{"compound": "CoMnSe2", "space_group": "I-42d", "system": "temperature: 300", "method": "r²SCAN", "remark": "without scattering by spins", "lattice contribution to the thermal conductivity at 300 K, maximized over direction (Boltzmann equation, r2SCAN functional) [W/(m·K)]": 12.78, "mean κ_lat at 300 K with no phonon–isotope scattering (r2SCAN phonon BTE) [W/(m·K)]": 12.57, "κ_L along a at 300 K (BTE, r2SCAN) [W/(m·K)]": 12.11, "κ_lat,b (300 K, BTE, r2SCAN) [W/(m·K)]": 12.11, "c-axis κ_lat at 300 K from first-principles Boltzmann transport (r²SCAN) [W/(m·K)]": 12.78}
{"compound": "Ca2CdBi2", "space_group": "Cmc21", "method": "r²SCAN+rVV10", "lattice contribution to the thermal conductivity at 300 K, maximized over direction (Boltzmann equation, r2SCAN functional) [W/(m·K)]": 0.70}
{"compound": "Rb2ZnAlAs2Br", "space_group": "P3m1", "method": "r²SCAN", "lattice contribution to the thermal conductivity at 300 K, maximized over direction (Boltzmann equation, r2SCAN functional) [W/(m·K)]": 2.18}
{"compound": "rutile SnO2", "space_group": "P42/mnm", "system": "temperature: 300", "method": "r²SCAN", "lattice contribution to the thermal conductivity at 300 K, maximized over direction (Boltzmann equation, r2SCAN functional) [W/(m·K)]": 59.84, "mean κ_lat at 300 K with no phonon–isotope scattering (r2SCAN phonon BTE) [W/(m·K)]": 48.75, "Γ_4ph/Γ_total of heat-carrying phonons at 300 K (r2SCAN, BTE) [%]": 3.8, "phonon MFP at 50% of cumulative κ_L at 300 K from the Boltzmann transport equation with r2SCAN [nm]": 80.5, "κ_L along a at 300 K (BTE, r2SCAN) [W/(m·K)]": 39.26, "κ_lat,b (300 K, BTE, r2SCAN) [W/(m·K)]": 39.26, "observed": "thermal conductivity 55 W/(m K) (rutile, in the basal plane)"}
{"compound": "RbB2AsO6", "space_group": "R-3", "method": "r²SCAN", "lattice contribution to the thermal conductivity at 300 K, maximized over direction (Boltzmann equation, r2SCAN functional) [W/(m·K)]": 11.95}
{"compound": "CdGa2SnP4", "space_group": "P-42m", "system": "temperature: 300", "method": "r²SCAN+rVV10", "lattice contribution to the thermal conductivity at 300 K, maximized over direction (Boltzmann equation, r2SCAN functional) [W/(m·K)]": 31.60, "mean κ_lat at 300 K with no phonon–isotope scattering (r2SCAN phonon BTE) [W/(m·K)]": 35.17, "Γ_4ph/Γ_total of heat-carrying phonons at 300 K (r2SCAN, BTE) [%]": 19.3, "phonon MFP at 50% of cumulative κ_L at 300 K from the Boltzmann transport equation with r2SCAN [nm]": 293.0, "κ_L along a at 300 K (BTE, r2SCAN) [W/(m·K)]": 31.60, "κ_lat,b (300 K, BTE, r2SCAN) [W/(m·K)]": 31.60}
{"compound": "GaAl2N3", "space_group": "I-4m2", "system": "temperature: 300", "method": "r²SCAN", "lattice contribution to the thermal conductivity at 300 K, maximized over direction (Boltzmann equation, r2SCAN functional) [W/(m·K)]": 150.99, "mean κ_lat at 300 K with no phonon–isotope scattering (r2SCAN phonon BTE) [W/(m·K)]": 134.27, "Γ_4ph/Γ_total of heat-carrying phonons at 300 K (r2SCAN, BTE) [%]": 1.9, "phonon MFP at 50% of cumulative κ_L at 300 K from the Boltzmann transport equation with r2SCAN [nm]": 244.1, "κ_L along a at 300 K (BTE, r2SCAN) [W/(m·K)]": 150.99, "κ_lat,b (300 K, BTE, r2SCAN) [W/(m·K)]": 150.99}
{"compound": "Gd3O3N", "space_group": "R3m", "system": "temperature: 300", "method": "r²SCAN", "remark": "without scattering by spins", "lattice contribution to the thermal conductivity at 300 K, maximized over direction (Boltzmann equation, r2SCAN functional) [W/(m·K)]": 5.71, "mean κ_lat at 300 K with no phonon–isotope scattering (r2SCAN phonon BTE) [W/(m·K)]": 5.17, "κ_L along a at 300 K (BTE, r2SCAN) [W/(m·K)]": 5.71, "κ_lat,b (300 K, BTE, r2SCAN) [W/(m·K)]": 5.71, "c-axis κ_lat at 300 K from first-principles Boltzmann transport (r²SCAN) [W/(m·K)]": 4.02}
{"compound": "ordered Hg0.5Zn0.5Se", "space_group": "I-42d", "system": "temperature: 300", "method": "r²SCAN+rVV10", "lattice contribution to the thermal conductivity at 300 K, maximized over direction (Boltzmann equation, r2SCAN functional) [W/(m·K)]": 0.93, "mean κ_lat at 300 K with no phonon–isotope scattering (r2SCAN phonon BTE) [W/(m·K)]": 0.88, "Γ_4ph/Γ_total of heat-carrying phonons at 300 K (r2SCAN, BTE) [%]": 35.1, "phonon MFP at 50% of cumulative κ_L at 300 K from the Boltzmann transport equation with r2SCAN [nm]": 11.8, "κ_L along a at 300 K (BTE, r2SCAN) [W/(m·K)]": 0.84, "κ_lat,b (300 K, BTE, r2SCAN) [W/(m·K)]": 0.84}
{"compound": "Cd4PTe2I", "space_group": "Pmn21", "system": "temperature: 300", "method": "r²SCAN+rVV10", "lattice contribution to the thermal conductivity at 300 K, maximized over direction (Boltzmann equation, r2SCAN functional) [W/(m·K)]": 1.14, "mean κ_lat at 300 K with no phonon–isotope scattering (r2SCAN phonon BTE) [W/(m·K)]": 1.05, "Γ_4ph/Γ_total of heat-carrying phonons at 300 K (r2SCAN, BTE) [%]": 25.0, "phonon MFP at 50% of cumulative κ_L at 300 K from the Boltzmann transport equation with r2SCAN [nm]": 57.0, "κ_L along a at 300 K (BTE, r2SCAN) [W/(m·K)]": 1.08, "κ_lat,b (300 K, BTE, r2SCAN) [W/(m·K)]": 0.93}
{"compound": "SiC4", "space_group": "Pn-3m", "system": "temperature: 300", "method": "r²SCAN", "lattice contribution to the thermal conductivity at 300 K, maximized over direction (Boltzmann equation, r2SCAN functional) [W/(m·K)]": 4.75, "mean κ_lat at 300 K with no phonon–isotope scattering (r2SCAN phonon BTE) [W/(m·K)]": 4.76, "Γ_4ph/Γ_total of heat-carrying phonons at 300 K (r2SCAN, BTE) [%]": 56.1, "phonon MFP at 50% of cumulative κ_L at 300 K from the Boltzmann transport equation with r2SCAN [nm]": 4.0, "κ_L along a at 300 K (BTE, r2SCAN) [W/(m·K)]": 4.75, "κ_lat,b (300 K, BTE, r2SCAN) [W/(m·K)]": 4.75}
{"compound": "Nd3O4F", "space_group": "R-3m", "system": "temperature: 300", "method": "r²SCAN", "lattice contribution to the thermal conductivity at 300 K, maximized over direction (Boltzmann equation, r2SCAN functional) [W/(m·K)]": 3.83, "mean κ_lat at 300 K with no phonon–isotope scattering (r2SCAN phonon BTE) [W/(m·K)]": 3.46, "Γ_4ph/Γ_total of heat-carrying phonons at 300 K (r2SCAN, BTE) [%]": 15.4, "phonon MFP at 50% of cumulative κ_L at 300 K from the Boltzmann transport equation with r2SCAN [nm]": 9.5, "κ_L along a at 300 K (BTE, r2SCAN) [W/(m·K)]": 3.83, "κ_lat,b (300 K, BTE, r2SCAN) [W/(m·K)]": 3.83}
{"compound": "GaAlTeO6", "space_group": "P42nm", "system": "temperature: 300", "method": "r²SCAN", "lattice contribution to the thermal conductivity at 300 K, maximized over direction (Boltzmann equation, r2SCAN functional) [W/(m·K)]": 25.44, "mean κ_lat at 300 K with no phonon–isotope scattering (r2SCAN phonon BTE) [W/(m·K)]": 24.22, "Γ_4ph/Γ_total of heat-carrying phonons at 300 K (r2SCAN, BTE) [%]": 2.3, "phonon MFP at 50% of cumulative κ_L at 300 K from the Boltzmann transport equation with r2SCAN [nm]": 86.1, "κ_L along a at 300 K (BTE, r2SCAN) [W/(m·K)]": 22.81, "κ_lat,b (300 K, BTE, r2SCAN) [W/(m·K)]": 22.81}
{"compound": "α-AlO(OH)", "system": "temperature: 300", "method": "r²SCAN", "lattice contribution to the thermal conductivity at 300 K, maximized over direction (Boltzmann equation, r2SCAN functional) [W/(m·K)]": 44.03, "mean κ_lat at 300 K with no phonon–isotope scattering (r2SCAN phonon BTE) [W/(m·K)]": 29.05, "Γ_4ph/Γ_total of heat-carrying phonons at 300 K (r2SCAN, BTE) [%]": 5.0, "phonon MFP at 50% of cumulative κ_L at 300 K from the Boltzmann transport equation with r2SCAN [nm]": 28.2, "κ_L along a at 300 K (BTE, r2SCAN) [W/(m·K)]": 21.58, "κ_lat,b (300 K, BTE, r2SCAN) [W/(m·K)]": 21.30, "observed": "AlO(OH) (Pmn21): thermal conductivity 10.9 W/(m K) (polycrystal, 295 K, time-domain thermoreflectance)"}
{"compound": "ordered Ga0.5Al0.5Sb", "space_group": "I-42d", "system": "temperature: 300", "method": "r²SCAN+rVV10", "lattice contribution to the thermal conductivity at 300 K, maximized over direction (Boltzmann equation, r2SCAN functional) [W/(m·K)]": 42.83, "mean κ_lat at 300 K with no phonon–isotope scattering (r2SCAN phonon BTE) [W/(m·K)]": 42.81, "Γ_4ph/Γ_total of heat-carrying phonons at 300 K (r2SCAN, BTE) [%]": 18.9, "phonon MFP at 50% of cumulative κ_L at 300 K from the Boltzmann transport equation with r2SCAN [nm]": 1297.8, "κ_L along a at 300 K (BTE, r2SCAN) [W/(m·K)]": 42.83, "κ_lat,b (300 K, BTE, r2SCAN) [W/(m·K)]": 42.83}
{"compound": "Zn2GaO2N", "space_group": "Cmc21", "system": "temperature: 300", "method": "r²SCAN", "lattice contribution to the thermal conductivity at 300 K, maximized over direction (Boltzmann equation, r2SCAN functional) [W/(m·K)]": 40.92, "mean κ_lat at 300 K with no phonon–isotope scattering (r2SCAN phonon BTE) [W/(m·K)]": 37.40, "Γ_4ph/Γ_total of heat-carrying phonons at 300 K (r2SCAN, BTE) [%]": 8.3, "phonon MFP at 50% of cumulative κ_L at 300 K from the Boltzmann transport equation with r2SCAN [nm]": 156.0, "κ_L along a at 300 K (BTE, r2SCAN) [W/(m·K)]": 40.92, "κ_lat,b (300 K, BTE, r2SCAN) [W/(m·K)]": 24.88}
{"compound": "ScSbO4", "space_group": "Cmmm", "system": "temperature: 300", "method": "r²SCAN", "lattice contribution to the thermal conductivity at 300 K, maximized over direction (Boltzmann equation, r2SCAN functional) [W/(m·K)]": 52.64, "mean κ_lat at 300 K with no phonon–isotope scattering (r2SCAN phonon BTE) [W/(m·K)]": 34.48, "Γ_4ph/Γ_total of heat-carrying phonons at 300 K (r2SCAN, BTE) [%]": 3.7, "phonon MFP at 50% of cumulative κ_L at 300 K from the Boltzmann transport equation with r2SCAN [nm]": 62.8, "κ_L along a at 300 K (BTE, r2SCAN) [W/(m·K)]": 19.92, "κ_lat,b (300 K, BTE, r2SCAN) [W/(m·K)]": 30.28}
{"compound": "BeGeN2", "space_group": "P-4m2", "system": "temperature: 300", "method": "r²SCAN", "lattice contribution to the thermal conductivity at 300 K, maximized over direction (Boltzmann equation, r2SCAN functional) [W/(m·K)]": 140.68, "mean κ_lat at 300 K with no phonon–isotope scattering (r2SCAN phonon BTE) [W/(m·K)]": 160.76, "Γ_4ph/Γ_total of heat-carrying phonons at 300 K (r2SCAN, BTE) [%]": 1.6, "phonon MFP at 50% of cumulative κ_L at 300 K from the Boltzmann transport equation with r2SCAN [nm]": 141.0, "κ_L along a at 300 K (BTE, r2SCAN) [W/(m·K)]": 140.68, "κ_lat,b (300 K, BTE, r2SCAN) [W/(m·K)]": 140.68}
{"compound": "cristobalite-like GeSe2", "space_group": "I-42d", "method": "r²SCAN+rVV10", "lattice contribution to the thermal conductivity at 300 K, maximized over direction (Boltzmann equation, r2SCAN functional) [W/(m·K)]": 4.75}
{"compound": "PbHfSe3", "space_group": "Pnma", "system": "temperature: 300", "method": "r²SCAN+rVV10", "lattice contribution to the thermal conductivity at 300 K, maximized over direction (Boltzmann equation, r2SCAN functional) [W/(m·K)]": 2.44, "mean κ_lat at 300 K with no phonon–isotope scattering (r2SCAN phonon BTE) [W/(m·K)]": 1.21, "Γ_4ph/Γ_total of heat-carrying phonons at 300 K (r2SCAN, BTE) [%]": 14.5, "phonon MFP at 50% of cumulative κ_L at 300 K from the Boltzmann transport equation with r2SCAN [nm]": 21.5, "κ_L along a at 300 K (BTE, r2SCAN) [W/(m·K)]": 0.67, "κ_lat,b (300 K, BTE, r2SCAN) [W/(m·K)]": 2.44}
{"compound": "Li2BeGeS4", "space_group": "Pna21", "method": "r²SCAN", "lattice contribution to the thermal conductivity at 300 K, maximized over direction (Boltzmann equation, r2SCAN functional) [W/(m·K)]": 12.60}
{"compound": "half-Heusler ZrRuTe", "system": "temperature: 300", "method": "r²SCAN", "lattice contribution to the thermal conductivity at 300 K, maximized over direction (Boltzmann equation, r2SCAN functional) [W/(m·K)]": 18.35, "mean κ_lat at 300 K with no phonon–isotope scattering (r2SCAN phonon BTE) [W/(m·K)]": 20.16, "Γ_4ph/Γ_total of heat-carrying phonons at 300 K (r2SCAN, BTE) [%]": 4.5, "phonon MFP at 50% of cumulative κ_L at 300 K from the Boltzmann transport equation with r2SCAN [nm]": 53.5, "κ_L along a at 300 K (BTE, r2SCAN) [W/(m·K)]": 18.35, "κ_lat,b (300 K, BTE, r2SCAN) [W/(m·K)]": 18.35}
{"compound": "RuTe2", "space_group": "Pa-3", "system": "temperature: 300", "method": "r²SCAN", "lattice contribution to the thermal conductivity at 300 K, maximized over direction (Boltzmann equation, r2SCAN functional) [W/(m·K)]": 17.01, "mean κ_lat at 300 K with no phonon–isotope scattering (r2SCAN phonon BTE) [W/(m·K)]": 19.34, "Γ_4ph/Γ_total of heat-carrying phonons at 300 K (r2SCAN, BTE) [%]": 5.0, "phonon MFP at 50% of cumulative κ_L at 300 K from the Boltzmann transport equation with r2SCAN [nm]": 59.1, "κ_L along a at 300 K (BTE, r2SCAN) [W/(m·K)]": 17.01, "κ_lat,b (300 K, BTE, r2SCAN) [W/(m·K)]": 17.01}
{"compound": "wulfenite (PbMoO4)", "system": "temperature: 300", "method": "r²SCAN", "lattice contribution to the thermal conductivity at 300 K, maximized over direction (Boltzmann equation, r2SCAN functional) [W/(m·K)]": 1.39, "mean κ_lat at 300 K with no phonon–isotope scattering (r2SCAN phonon BTE) [W/(m·K)]": 1.33, "Γ_4ph/Γ_total of heat-carrying phonons at 300 K (r2SCAN, BTE) [%]": 17.5, "phonon MFP at 50% of cumulative κ_L at 300 K from the Boltzmann transport equation with r2SCAN [nm]": 3.9, "κ_L along a at 300 K (BTE, r2SCAN) [W/(m·K)]": 1.39, "κ_lat,b (300 K, BTE, r2SCAN) [W/(m·K)]": 1.39, "observed": "thermal conductivity 1.5 W/(m K) (295 K, quoted from Pinnow et al.)"}
{"compound": "BiInO3", "space_group": "R3c", "system": "temperature: 300", "method": "r²SCAN", "lattice contribution to the thermal conductivity at 300 K, maximized over direction (Boltzmann equation, r2SCAN functional) [W/(m·K)]": 4.09, "mean κ_lat at 300 K with no phonon–isotope scattering (r2SCAN phonon BTE) [W/(m·K)]": 3.97, "Γ_4ph/Γ_total of heat-carrying phonons at 300 K (r2SCAN, BTE) [%]": 11.4, "phonon MFP at 50% of cumulative κ_L at 300 K from the Boltzmann transport equation with r2SCAN [nm]": 37.6, "κ_L along a at 300 K (BTE, r2SCAN) [W/(m·K)]": 3.91, "κ_lat,b (300 K, BTE, r2SCAN) [W/(m·K)]": 3.91}
{"compound": "Ta2FeCoSnSb", "space_group": "R3m", "system": "temperature: 300", "method": "r²SCAN+rVV10", "lattice contribution to the thermal conductivity at 300 K, maximized over direction (Boltzmann equation, r2SCAN functional) [W/(m·K)]": 24.76, "mean κ_lat at 300 K with no phonon–isotope scattering (r2SCAN phonon BTE) [W/(m·K)]": 25.15, "Γ_4ph/Γ_total of heat-carrying phonons at 300 K (r2SCAN, BTE) [%]": 2.8, "phonon MFP at 50% of cumulative κ_L at 300 K from the Boltzmann transport equation with r2SCAN [nm]": 65.4, "κ_L along a at 300 K (BTE, r2SCAN) [W/(m·K)]": 24.76, "κ_lat,b (300 K, BTE, r2SCAN) [W/(m·K)]": 24.76}
{"compound": "ZnSnN2", "space_group": "P-4m2", "system": "temperature: 300", "method": "r²SCAN", "lattice contribution to the thermal conductivity at 300 K, maximized over direction (Boltzmann equation, r2SCAN functional) [W/(m·K)]": 65.94, "mean κ_lat at 300 K with no phonon–isotope scattering (r2SCAN phonon BTE) [W/(m·K)]": 73.84, "Γ_4ph/Γ_total of heat-carrying phonons at 300 K (r2SCAN, BTE) [%]": 5.6, "phonon MFP at 50% of cumulative κ_L at 300 K from the Boltzmann transport equation with r2SCAN [nm]": 147.4, "κ_L along a at 300 K (BTE, r2SCAN) [W/(m·K)]": 65.94, "κ_lat,b (300 K, BTE, r2SCAN) [W/(m·K)]": 65.94}
{"compound": "ordered Ge0.9Si0.1", "space_group": "I-4m2", "system": "temperature: 300", "method": "r²SCAN", "lattice contribution to the thermal conductivity at 300 K, maximized over direction (Boltzmann equation, r2SCAN functional) [W/(m·K)]": 46.44, "mean κ_lat at 300 K with no phonon–isotope scattering (r2SCAN phonon BTE) [W/(m·K)]": 45.92, "Γ_4ph/Γ_total of heat-carrying phonons at 300 K (r2SCAN, BTE) [%]": 7.4, "phonon MFP at 50% of cumulative κ_L at 300 K from the Boltzmann transport equation with r2SCAN [nm]": 358.1, "κ_L along a at 300 K (BTE, r2SCAN) [W/(m·K)]": 46.44, "κ_lat,b (300 K, BTE, r2SCAN) [W/(m·K)]": 46.44}
{"compound": "ZnAlReN4", "space_group": "I-4", "system": "temperature: 300", "method": "r²SCAN", "lattice contribution to the thermal conductivity at 300 K, maximized over direction (Boltzmann equation, r2SCAN functional) [W/(m·K)]": 37.97, "mean κ_lat at 300 K with no phonon–isotope scattering (r2SCAN phonon BTE) [W/(m·K)]": 30.93, "Γ_4ph/Γ_total of heat-carrying phonons at 300 K (r2SCAN, BTE) [%]": 5.4, "phonon MFP at 50% of cumulative κ_L at 300 K from the Boltzmann transport equation with r2SCAN [nm]": 189.5, "κ_L along a at 300 K (BTE, r2SCAN) [W/(m·K)]": 26.50, "κ_lat,b (300 K, BTE, r2SCAN) [W/(m·K)]": 26.50}
{"compound": "BaMg4SnSb2", "space_group": "R-3m", "system": "temperature: 300", "method": "r²SCAN", "lattice contribution to the thermal conductivity at 300 K, maximized over direction (Boltzmann equation, r2SCAN functional) [W/(m·K)]": 5.82, "mean κ_lat at 300 K with no phonon–isotope scattering (r2SCAN phonon BTE) [W/(m·K)]": 5.50, "Γ_4ph/Γ_total of heat-carrying phonons at 300 K (r2SCAN, BTE) [%]": 9.2, "phonon MFP at 50% of cumulative κ_L at 300 K from the Boltzmann transport equation with r2SCAN [nm]": 38.7, "κ_L along a at 300 K (BTE, r2SCAN) [W/(m·K)]": 5.82, "κ_lat,b (300 K, BTE, r2SCAN) [W/(m·K)]": 5.82}
{"compound": "GdBO3", "space_group": "C2/c", "system": "temperature: 300", "method": "r²SCAN", "remark": "without scattering by spins", "lattice contribution to the thermal conductivity at 300 K, maximized over direction (Boltzmann equation, r2SCAN functional) [W/(m·K)]": 8.20, "mean κ_lat at 300 K with no phonon–isotope scattering (r2SCAN phonon BTE) [W/(m·K)]": 7.16, "κ_L along a at 300 K (BTE, r2SCAN) [W/(m·K)]": 6.54, "κ_lat,b (300 K, BTE, r2SCAN) [W/(m·K)]": 6.60, "c-axis κ_lat at 300 K from first-principles Boltzmann transport (r²SCAN) [W/(m·K)]": 7.68}
{"compound": "sulvanite-type Cu3TaTe4", "system": "temperature: 300", "method": "r²SCAN", "lattice contribution to the thermal conductivity at 300 K, maximized over direction (Boltzmann equation, r2SCAN functional) [W/(m·K)]": 4.43, "mean κ_lat at 300 K with no phonon–isotope scattering (r2SCAN phonon BTE) [W/(m·K)]": 4.49, "Γ_4ph/Γ_total of heat-carrying phonons at 300 K (r2SCAN, BTE) [%]": 8.1, "phonon MFP at 50% of cumulative κ_L at 300 K from the Boltzmann transport equation with r2SCAN [nm]": 69.9, "κ_L along a at 300 K (BTE, r2SCAN) [W/(m·K)]": 4.43, "κ_lat,b (300 K, BTE, r2SCAN) [W/(m·K)]": 4.43}